{"formula": "MgSc2Ni", "sg": "P4/mmm", "xc": "PET-OMat-S (machine-learned potential)", "bulk elastic modulus [GPa]": 62}
{"formula": "In3BiTe4", "sg": "I4/mmm", "case": "neutral In-on-Te antisite (next to 2 Bi and 4 In), supercell size: 32 atoms", "xc": "GGA-PBEsol", "density of states N(E) averaged over approximately EF ± 0.4 eV [states/eV per atom]": 0.422}
{"formula": "In3Se4(110)", "sg": "C2/m", "case": "3.8 Å thick layer", "xc": "HSE06 hybrid DFT", "remark": "doubtful: a missing or small moment may come from starting with too little spin, or none", "work function [eV]": 4.97}
{"formula": "RhCu5Al6", "sg": "Cmmm", "xc": "r²SCAN+D3(BJ)-ATM+SOC", "formation energy [eV per atom]": -0.40}
{"formula": "NbWTi2C4", "sg": "R-3m", "case": "neutral Nb vacancy defect, vs. pure elements, 32 atoms/cell", "xc": "AM05", "remark": "doubtful: it includes the strain energy of another functional's geometry", "ΔEf [eV]": 6.86}
{"formula": "Co7Al", "sg": "Fm-3m", "case": "substitutional Ga impurity at the Co site (next to 12 Co), 1 of 28 replaced", "xc": "HSE06 hybrid DFT", "remark": "doubtful", "total magnetic moment per cell [Bohr magnetons]": 43.82}
{"formula": "MgLu2B6", "sg": "P6/mmm", "xc": "AM05", "remark": "doubtful: it includes the strain energy of another functional's geometry", "formation energy [eV per atom]": -0.52}
{"formula": "Zr2Ag3(110)", "sg": "I4/mmm", "case": "4.7 Å thick layer", "xc": "r2SCAN meta-GGA", "work function [eV]": 3.90}
{"formula": "Sc2RuSn", "case": "(110) film, about 9 Å thick (on the ordered crystal's own axes)", "xc": "r²SCAN-L", "density of states N(E) averaged over approximately EF ± 0.2 eV [states/eV per atom]": 0.799}
{"formula": "LaCuO3(010)", "sg": "Pbcm", "case": "6.3 Å thick layer", "xc": "r²SCAN+D3(BJ)", "surface energy [J/m²]": 1.21}
{"formula": "Ti2HfCN2", "sg": "P-3m1", "case": "substitutional O impurity at the N site (site 3 of 3), 1 of 16 replaced", "xc": "MACE-MPA-0 (machine-learned potential)", "substitution energy E_sub [eV]": -1.77}
{"formula": "Ba2Bi2O2Te3(010)", "sg": "C2/m", "case": "8.7 Å thick layer", "xc": "DFT-LDA", "ionization potential [eV]": 4.41}
{"formula": "Ti4Nb4Zn", "sg": "I4/mmm", "case": "(100) surface, 4.7 Å film", "xc": "DFT-LDA", "density of states N(E) averaged over approximately EF ± 0.2 eV [states/eV per atom]": 1.351}
{"formula": "chalcopyrite zinc silicon arsenide", "sg": "I-42d", "xc": "GGA-PBEsol", "G_VRH [GPa]": 44.20, "Young's modulus E in the Hill approximation [GPa]": 110.9, "elastic tensor component C11 [GPa]": 116.3, "elastic tensor component C12 [GPa]": 53.48, "elastic tensor component C13 [GPa]": 56.04, "elastic tensor component C33 [GPa]": 113.4}
{"formula": "Cs2InBiI6", "sg": "R-3", "case": "substitutional Sb impurity at the Bi site, 1 of 4 replaced", "xc": "HSE06 hybrid DFT", "computed widest gap in the density of states around EF [eV]": 1.240, "computed HOMO-LUMO gap [eV]": 1.240}
{"formula": "Rb2MnHgCl6(100)", "sg": "Fm-3m", "case": "14.4 Å thick layer", "xc": "HISS", "remark": "not the ground state", "maximum spin magnetic moment on a single atom [Bohr magnetons]": 4.602}
{"formula": "Mg2SiO4", "sg": "Fd-3m", "xc": "HSE06 hybrid DFT", "mean atomic volume [Å³ per atom]": 9.3, "measured": "volume = 9.36 Å³/atom (diffraction)"}
{"formula": "Ca5P3H", "sg": "P63/mcm", "case": "neutral P vacancy, 36-atom cell", "xc": "HSE06 hybrid DFT", "computed widest gap in the density of states around EF [eV]": 1.242, "computed HOMO-LUMO gap [eV]": 0.000}
{"formula": "Pt2B(010)", "sg": "Pnnm", "case": "5.6 Å thick layer", "xc": "vdW-DF3-opt1", "remark": "doubtful: it includes the strain energy of another functional's geometry", "surface energy [J/m²]": 2.27}
{"formula": "CrB-type niobium monoboride", "case": "substitutional Pd impurity at the Nb site, 1 of 14 replaced", "xc": "HSE06 hybrid DFT", "substitution energy E_sub [eV]": 2.77}
{"formula": "TiCoAl(001)", "sg": "Cmcm", "case": "10.0 Å thick layer", "xc": "DFT-LDA", "remark": "doubtful: it includes the strain energy of another functional's geometry", "surface energy [J/m²]": 2.38}
{"formula": "VMnGa(110)", "sg": "I4mm", "case": "12.6 Å thick layer", "xc": "MACE-MPA-0 (machine-learned potential)", "surface energy [J/m²]": 1.83}
{"formula": "CdZn2O3(010)", "sg": "Cc", "case": "15.1 Å thick layer", "xc": "BEEF-vdW", "computed energy gap [eV]": 0.67}
{"formula": "MgMnGe", "case": "(100) film, about 8 Å thick, with zinc in place of the outermost magnesium", "xc": "r2SCAN meta-GGA", "density of states N(E) averaged over approximately EF ± 0.2 eV [states/eV per atom]": 0.570, "spin polarization near the Fermi level [%]": -28.99, "maximum spin magnetic moment on a single atom [Bohr magnetons]": 3.703}
{"formula": "BaTlSb(10-10)", "sg": "P63mc", "case": "16.7 Å thick layer", "xc": "HISS", "computed minimum vertical band gap [eV]": 0.872}
{"formula": "Zr2Ti2Cr3N7", "sg": "R3m", "case": "substitutional C impurity at the N site (site 1 of 7), C doping level: 14.3%", "xc": "PBEsol+DMFT", "long-time d-shell moment in the paramagnet (maximum over sites) [Bohr magnetons]": 2.701, "largest instantaneous d-shell moment m_inst [Bohr magnetons]": 2.969}
{"formula": "Ra2FeTaO6", "sg": "Fm-3m", "xc": "GGA-PBEsol", "remark": "not the ground state", "maximum spin magnetic moment on a single atom [Bohr magnetons]": 3.928}
{"formula": "YGa5Al", "sg": "P4/mmm", "case": "substitutional Ca impurity at the Y site, Ca doping level: 25%", "xc": "TASK", "density of states N(E) averaged over approximately EF ± 0.4 eV [states/eV per atom]": 0.314}
{"formula": "HgGeSb2(110)", "sg": "I-42d", "case": "4.5 Å thick layer", "xc": "DFT-LDA", "remark": "doubtful: it includes the strain energy of another functional's geometry", "surface energy [J/m²]": 0.51}
{"formula": "V7Co", "sg": "Im-3m", "case": "substitutional Mo impurity at the vanadium site (next to 8 V), 1 of 28 replaced", "xc": "PET-OMat-S (machine-learned potential)", "substitution energy E_sub [eV]": -0.13}
{"formula": "TiMo4(0001)", "sg": "R-3m", "case": "9.1 Å thick layer", "xc": "HLE17", "work function [eV]": 4.26}
{"formula": "Co3Ga2Ge", "sg": "Cmmm", "xc": "GGA-PBEsol", "cell length a [Å]": 4.030, "lattice constant b [Å]": 12.11, "c-axis lattice parameter [Å]": 2.849}